Within DFT (PBEsol), bismuth antimonide (BiSb) (R3m, No. 160) is found to have a V/N of 32.1 Å³/atom.
SiGe (P-6m2, No. 187) ((10-10) biaxial strain, ε = -1%) was studied in DFT (PBEsol), where its wavenumber of the lowest-lying optical phonon at the Brillouin zone centre (negative if imaginary) equals 60.48 cm⁻¹.
In the lab, unstrained RbI (rocksalt, Fm-3m) shows a band gap of 6.1 eV. B2 rubidium iodide ((001) biaxial strain, ε = +2%) was studied in PW91, where its computed direct gap E_g,dir equals 3.618 eV.
Co2PdGeSi2 (P4mm, No. 99) (under 4 GPa pressure) was studied in rVV10, where its net spin moment equals 0.08 μB per atom.
BST 50/50 (BaSrTi2O6) (R3m, No. 160) (under biaxial strain of +2% in the (0001) plane, other dimensions fixed) was studied in DFT (PBEsol), where its CBM effective mass equals 1.16 m_0.
NaKGeF6 (F-43m, No. 216) (under biaxial strain of -1.5% in the (001) plane, other dimensions fixed) was studied in PET-MAD-S 1.6+D3(BJ) (machine-learned potential) (remark: without LO-TO splitting), where its highest optical phonon frequency at Γ equals 643 cm⁻¹.
AlB7N8 (Amm2, No. 38) was studied in HSE06@PBE, where its computed direct gap E_g,dir equals 4.597 eV.
Mn3Li5P4O16 (Pm, No. 6) was studied in PBE+U, where its V/N equals 10.8 Å³/atom.
Within WC, PbTiO3 (Pm-3m) (at 5 GPa) is found to have a computed electronic band gap of 1.55 eV.
GeSiS2Se2 (C2, No. 5) (under uniaxial strain of +1% in the [001] direction) was studied in mBJ, where its CBM effective mass equals 0.58 m_0.
Within PET-MAD-S 1.6 (machine-learned potential), InAlNSb (R3m) is found to have a wavenumber of the lowest-lying optical phonon at the Brillouin zone centre (negative if imaginary) of 71.74 cm⁻¹.
alpha-samarium metaborate was studied in PBE0, where its largest atomic spin magnetic moment equals 4.895 μB.
Within DFT (PBEsol), SnTi2CaO6 (Fm-3m, No. 225) (in the PbTi2SnO6 lattice) is found to have a computed electronic band gap of 1.44 eV.
Na2HCl (R-3m, No. 166) ((0001) biaxial strain, ε = -1.6%) was studied in PBE0@PBE, where its computed electronic band gap equals 5.88 eV.
caesium hexafluorobismuthate (CsBiF6) (R-3, No. 148) ((0001) biaxial strain, ε = -0.5%) was studied in PET-OMat-S (machine-learned potential), where its strain-induced change in total energy equals 0.074 meV per atom and its mean in-plane stress (negative in compression) equals -0.105 GPa.
Within DFT (LDA), Na2Rb2PBr (P4mm, No. 99) is found to have a formation energy per atom of -0.95 eV/atom.
zinc silicon nitride (ZnSiN2) (P3m1, No. 156) ((11-20) biaxial strain, ε = +3%) was studied in GW (G0W0@PBE), where its computed direct gap E_g,dir equals 1.299 eV.
Within PET-OMat-S (machine-learned potential), TiCuN2 (P63/mmc, No. 194) is found to have a formation energy per atom of -0.32 eV/atom.
Within MS2, Al8P3As5 (Pm, No. 6) (-3.6% strain along [001], no Poisson relaxation) is found to have a CBM effective mass of 0.32 m_0.
A 2D form of Bi2SrSe4 was studied in HSE06+D3(BJ), where its computed electronic band gap equals 1.84 eV.
zirconium(III) nitride (ZrN) (P63/mmc, No. 194) (applied [11-20]–[0001] shear of +2.25%) was studied in DFT (LDA) (remark: doubtful), where its ⟨v_F⟩ equals 4.698 10⁵ m/s.
Within DFT (r2SCAN), SnPbGe2 (P-4m2, No. 115) (remark: doubtful: it includes the strain energy of another functional's geometry) is found to have a formation energy per atom of 0.15 eV/atom.
Within DFT (LDA), RhRu5 (P-6m2, No. 187) is found to have a D(E) averaged from about 0.2 eV below to about 0.2 eV above E_F of 0.852 states/eV per atom.
Within CHGNet 0.3.0 (machine-learned potential), Si3GeO8 (R-3, No. 148) ((0001) biaxial strain, ε = -1.5%) is found to have a V/N of 7.7 Å³/atom.
Na2Rb2OBr2 (I4/mmm, No. 139) was studied in DFT (LDA), where its CBM effective mass equals 0.32 m_0.
beta-HGaO2 (Pmn21) was studied in DFT (PBE), where its CBM effective mass equals 0.28 m_0.
orthorhombic caesium lead bromide was studied in DFT (PBEsol), where its wavenumber of the lowest-lying optical phonon at the Brillouin zone centre (negative if imaginary) equals 18.78 cm⁻¹.
In the lab, ZrLi2TeO6 (R3) shows a band gap of 4.06 eV. Within GW (G0W0@PBE), ZrLi2TeO6 (R3, No. 146) is found to have a computed electronic band gap of 4.85 eV.
When Mg2FeH6 (Fm-3m) is measured, a = 6.43 Å (diffraction) and the density is 2.74 g/cm³. Mg2FeH6 (Fm-3m) was studied in DFT (PBE), where its cell length a equals 6.399 Å, its mass density equals 2.801 g/cm³ and its average nearest-neighbor distance ⟨d_NN⟩ equals 1.720 Å.
Within DFT (PBEsol), HgCd4Mg2Se7 (R3m, No. 160) is found to have a formation energy per atom of -0.69 eV/atom.
Within DFT (PBEsol), Si3P4 (P31c, No. 159) is found to have a c13 of 32.23 GPa, a c33 of 132.0 GPa, a c44 of 28.11 GPa, a polycrystalline Poisson's ratio ν (Hill average) of 0.276, an aggregate compressional wave velocity V_P of 6.664 km s⁻¹ and a polycrystalline transverse sound velocity of 3.706 km s⁻¹.
TiLuSO6 (P312, No. 149) was studied in MACE-MPA-0 (machine-learned potential), where its G_H equals 73.26 GPa, its Young's modulus E in the Hill approximation equals 189.8 GPa, its c11 equals 270.6 GPa, its c12 equals 98.02 GPa, its c13 equals 105.5 GPa and its c33 equals 234.9 GPa.